First-principles data

rubidium sodium zinc sulfide (RbNaZnS2) (C2/c, monoclinic) was studied in SevenNet-0 (machine-learned potential), where its average volume per atom equals 26.2 A^3/atom.
beryllium sulphide (P4/nmm, tetragonal) was studied in HSE06+D3, where its average volume per atom equals 16.0 A^3/atom.
rutile germanium oxide (P4_2/mnm, tetragonal) was studied in r²SCAN, where its average volume per atom equals 9.3 A^3/atom. Measurements on GeO2 (P42/mnm) find a volume of 9.23 Å³/atom (diffraction).
Within r²SCAN, Ga2Al2P3Sb (Cmm2, orthorhombic) is found to have an average volume per atom of 22.4 A^3/atom.
CuGeF6 (P-1) (-1.5% biaxial strain in the (001) plane) was studied in HSE, where its average volume per atom equals 12.3 A^3/atom.
Within MACE-MPA-0 (machine-learned potential), Ca3Zr2TiN6 (C2/m) is found to have an average volume per atom of 12.9 A^3/atom.
Within rMS-RPBEl, scandium indium aluminum oxide (ScInAl2O6) (P-3m1, trigonal) (at 12 GPa) is found to have an average volume per atom of 10.4 A^3/atom.
Within rMS-RPBEl, Nb4SiCN2 (Pmm2) is found to have an average volume per atom of 12.5 A^3/atom.
niobium vanadium gallium carbide (Nb3VGa2C2) (P3m1, trigonal) was studied in TPSS, where its average volume per atom equals 13.9 A^3/atom.
Y2GeO5 (Cmc21) (+2% biaxial strain in the (001) plane) was studied in SevenNet-l3i5 (machine-learned potential), where its average volume per atom equals 14.4 A^3/atom. Measurements on unstrained Y2GeO5 (C2/c) find a volume of 14.09 Å³/atom (300 K, diffraction).
Within HSE, NaAlSe2 (C2/c) (-0.8% biaxial strain in the (001) plane) is found to have an average volume per atom of 25.3 A^3/atom.
potassium thallium indium chloride (K2TlInCl8) (I-4, tetragonal) was studied in r²SCAN+rVV10, where its average volume per atom equals 29.2 A^3/atom.